{"compound": "Ag2CoSiTe4", "space_group": "I-42m", "system": "+2.4% biaxial strain in the (001) plane, other dimensions held", "method": "vdW-DF-cx", "density of states N(E) averaged over approximately EF ± 0.2 eV [states/eV per atom]": 0.531, "spin polarization P close to the Fermi level [%]": -68.00, "largest single-site spin moment (m_max) [μ_B]": 2.224}
{"compound": "TiAgZn₂", "space_group": "Fm3̄m", "method": "HSE12", "density of states N(E) averaged over approximately EF ± 0.2 eV [states/eV per atom]": 0.460, "Fermi-surface average of vF [10⁵ m/s]": 4.724, "Hill shear modulus [GPa]": 41.86, "E_VRH [GPa]": 111.6, "elastic constant C11 [GPa]": 139.3, "elastic constant C12 [GPa]": 97.57}
{"compound": "CoPt", "space_group": "P4/nmm", "measured": "CoPt (phase not stated): Young's modulus = 196.13 GPa (tempered after quenching, partly ordered)", "method": "r²SCAN", "density of states N(E) averaged over approximately EF ± 0.2 eV [states/eV per atom]": 0.873, "Fermi-surface average of vF [10⁵ m/s]": 4.057, "spin polarization P close to the Fermi level [%]": -65.26, "Hill shear modulus [GPa]": 91.64, "E_VRH [GPa]": 243.8, "elastic constant C11 [GPa]": 388.6}
{"compound": "rutile tantalum dioxide", "system": "(110) in-plane biaxial strain of -3.6%", "method": "r²SCAN", "density of states N(E) averaged over approximately EF ± 0.2 eV [states/eV per atom]": 0.309, "strain energy Es [meV/atom]": 73.84, "average in-plane stress (σxx + σyy)/2 (tensile > 0) [GPa]": -30.07}
{"compound": "LaAu₆Si₂", "space_group": "P4/mmm", "system": "(001) in-plane biaxial strain of +0.8%", "method": "r²SCAN", "density of states N(E) averaged over approximately EF ± 0.2 eV [states/eV per atom]": 0.364, "strain energy Es [meV/atom]": 0.282, "average in-plane stress (σxx + σyy)/2 (tensile > 0) [GPa]": 0.368}
{"compound": "ScHf₂VC₄", "space_group": "P2/m", "method": "r²SCAN", "density of states N(E) averaged over approximately EF ± 0.2 eV [states/eV per atom]": 0.172}
{"compound": "CdMoN₂", "space_group": "P6₃mc", "method": "vdW-DF-cx", "density of states N(E) averaged over approximately EF ± 0.2 eV [states/eV per atom]": 0.153}
{"compound": "Fe2TlS2", "space_group": "I4/mmm", "method": "AM05", "density of states N(E) averaged over approximately EF ± 0.2 eV [states/eV per atom]": 0.302}
{"compound": "dimanganese nitride", "space_group": "Pnnm", "system": "(001) in-plane biaxial strain of +2%", "measured": "unstrained Mn2N (orthorhombic, Pbcn): ordered moment = 1.6 μB (for Mn, 120 K)", "method": "WC", "density of states N(E) averaged over approximately EF ± 0.2 eV [states/eV per atom]": 0.617, "spin polarization P close to the Fermi level [%]": -17.51, "largest single-site spin moment (m_max) [μ_B]": 2.293}
{"compound": "Si₃W₂C₂N₃", "space_group": "R3m", "system": "under 16 GPa pressure", "method": "GGA-PBEsol", "density of states N(E) averaged over approximately EF ± 0.2 eV [states/eV per atom]": 0.206}
{"compound": "PtNi₆Cu", "space_group": "P4/mmm", "method": "r²SCAN", "density of states N(E) averaged over approximately EF ± 0.2 eV [states/eV per atom]": 0.948, "spin polarization P close to the Fermi level [%]": -67.35, "Hill shear modulus [GPa]": 96.76, "E_VRH [GPa]": 252.2, "elastic constant C11 [GPa]": 301.1, "elastic constant C12 [GPa]": 169.9}
{"compound": "BaPdGa₆", "space_group": "P4/mmm", "method": "TM", "remark": "doubtful", "density of states N(E) averaged over approximately EF ± 0.2 eV [states/eV per atom]": 0.355}
{"compound": "TaW₆Mo", "space_group": "P4/mmm", "method": "GGA-PBEsol", "density of states N(E) averaged over approximately EF ± 0.2 eV [states/eV per atom]": 0.380, "Hill shear modulus [GPa]": 145.0, "E_VRH [GPa]": 375.6, "elastic constant C11 [GPa]": 488.4, "elastic constant C12 [GPa]": 236.2, "elastic constant C13 [GPa]": 194.3}
{"compound": "CaNiO", "space_group": "P4₂/mmc", "system": "in the unit cell of CaNiN", "method": "optB86b-vdW", "remark": "doubtful: the average over energy may be far from the value at the Fermi level itself, and can even change the other way", "density of states N(E) averaged over approximately EF ± 0.2 eV [states/eV per atom]": 0.370}
{"compound": "Ba₂OsP₂", "space_group": "I4/mmm", "system": "under 3 GPa pressure", "method": "r²SCAN", "density of states N(E) averaged over approximately EF ± 0.2 eV [states/eV per atom]": 0.431, "spin polarization P close to the Fermi level [%]": -42.68, "largest single-site spin moment (m_max) [μ_B]": 0.391}
{"compound": "Rb₂NbBr₆", "space_group": "C2/m", "method": "r²SCAN", "density of states N(E) averaged over approximately EF ± 0.2 eV [states/eV per atom]": 1.120}
{"compound": "MgPt₄PdSb", "space_group": "P4/mmm", "method": "optB86b-vdW", "density of states N(E) averaged over approximately EF ± 0.2 eV [states/eV per atom]": 0.379}
{"compound": "LaRuGe₂", "space_group": "P2₁/m", "method": "r²SCAN", "density of states N(E) averaged over approximately EF ± 0.2 eV [states/eV per atom]": 0.364}
{"compound": "Sb₄AlN₃As₂", "space_group": "Cm", "method": "r²SCAN", "density of states N(E) averaged over approximately EF ± 0.2 eV [states/eV per atom]": 0.124}
{"compound": "Ag5Al2", "space_group": "I4/mmm", "system": "at 5 GPa", "method": "r2SCAN+SOC", "density of states N(E) averaged over approximately EF ± 0.2 eV [states/eV per atom]": 0.213}
{"compound": "C15 LuNi₂", "method": "HSE", "density of states N(E) averaged over approximately EF ± 0.2 eV [states/eV per atom]": 0.421}
{"compound": "In₂B₃N₄As", "space_group": "Imm2", "method": "LDA", "remark": "doubtful: the k-mesh, or the interpolation on it, may be too coarse", "density of states N(E) averaged over approximately EF ± 0.2 eV [states/eV per atom]": 0.210}
{"compound": "Zr₅TaSi₄", "space_group": "P4/m", "method": "r²SCAN", "density of states N(E) averaged over approximately EF ± 0.2 eV [states/eV per atom]": 0.594}
{"compound": "BaAg₂Ge₃", "space_group": "P6/mmm", "method": "r2SCAN+SOC", "density of states N(E) averaged over approximately EF ± 0.2 eV [states/eV per atom]": 0.422}
{"compound": "L10 CoNi", "space_group": "P4/mmm", "system": "started as P4/mmm", "measured": "CoNi (alloy, Fm-3m): ordered moment = 1.8 μB (for Co, neutron diffuse scattering)", "method": "WC", "density of states N(E) averaged over approximately EF ± 0.2 eV [states/eV per atom]": 1.082, "Fermi-surface average of vF [10⁵ m/s]": 3.282, "spin polarization P close to the Fermi level [%]": -71.80, "largest single-site spin moment (m_max) [μ_B]": 1.692}
{"compound": "ZrV₂Se₆", "space_group": "P3̄1m", "method": "r2SCAN+D3(BJ)", "density of states N(E) averaged over approximately EF ± 0.2 eV [states/eV per atom]": 0.563, "spin polarization P close to the Fermi level [%]": 80.23, "largest single-site spin moment (m_max) [μ_B]": 1.418}
{"compound": "C40 vanadium disilicide", "space_group": "P6₂22", "system": "(112̄0) in-plane biaxial strain of +0.5%", "method": "optB88-vdW", "density of states N(E) averaged over approximately EF ± 0.2 eV [states/eV per atom]": 0.579}
{"compound": "rhombohedral bismuth", "space_group": "R3̄m", "system": "uniaxially strained by +0.75% along [112̄0]", "method": "MGGAC", "remark": "doubtful: the k-mesh, or the interpolation on it, may be too coarse", "density of states N(E) averaged over approximately EF ± 0.2 eV [states/eV per atom]": 0.052}
{"compound": "D022 zirconium trialuminide", "method": "HSEsol", "density of states N(E) averaged over approximately EF ± 0.2 eV [states/eV per atom]": 0.252, "Fermi-surface average of vF [10⁵ m/s]": 8.123}
{"compound": "UCuP₂", "space_group": "I4/mmm", "system": "(001) in-plane biaxial strain of +1.5%", "method": "HSE12s", "density of states N(E) averaged over approximately EF ± 0.2 eV [states/eV per atom]": 0.203, "spin polarization P close to the Fermi level [%]": 30.31, "largest single-site spin moment (m_max) [μ_B]": 1.836}
{"compound": "platinum", "system": "ε = -3.6% along [001], all other strain components zero", "method": "MN15-L", "density of states N(E) averaged over approximately EF ± 0.2 eV [states/eV per atom]": 1.628, "Fermi-surface average of vF [10⁵ m/s]": 4.461}
{"compound": "Ga2AlN2P", "space_group": "P3m1", "system": "at 20 GPa", "method": "M06-SX", "density of states N(E) averaged over approximately EF ± 0.2 eV [states/eV per atom]": 0.054}